- GeSi₅C₆ in P3m1, #156: evGW0@PBEsol theoretical smallest direct gap 4.098 eV
- V3PtN in Pm-3m: SevenNet-0 (machine-learned potential) volume 13 Å³ per atom
- wurtzite CdSe in P6₃mc, #186, -0.5% biaxial strain in the (10-10) plane: bond-order (force field) energy relative to the unstrained cell 0.306 meV/atom, mean in-plane stress, positive in tension -0.409 GPa
- MoNiCu in P-6m2: SevenNet-0 (machine-learned potential) lowest optical phonon at the zone centre (negative if imaginary) 30.60 cm⁻¹
- ordered Mg₀.₅Zn₀.₅O in Cmmm, #65: PBEsol (remark: doubtful: the pseudopotential, basis or grid may have caused an error) lowest optical phonon at the zone centre (negative if imaginary) 62.85 cm⁻¹
- RhCuTe4 in P2/m, -0.8% uniaxial strain along [100]: r2SCAN density of states within about 0.2 eV of the Fermi level 0.307 states/eV per atom, energy relative to the unstrained cell 0.275 meV/atom, uniaxial stress, positive in tension -0.376 GPa
- Hf₂ZrTa₃Cu₂ in I4mm, #107: PBEsol (remark: doubtful: it relaxed to a cell whose proportions differ from the given one's by over 8%) density of states within about 0.4 eV of the Fermi level 0.984 states/eV per atom, shear modulus (Hill average) 39.85 GPa, Young's modulus (Hill average) 109.9 GPa, highest zone-centre vibration of the computed cell 211.5 cm⁻¹, energy of mixing from HfZr2Cu and HfTa2Cu in the P4/mmm structure 35.62 meV/atom, Poisson's ratio (Hill average) 0.379
- MgZn2O3 in Immm: r2SCAN theoretical band gap 1.1 eV [experimental value: MgZn2O3 (alloy, P63mc): band gap 3.99 eV (film, optical transmission)]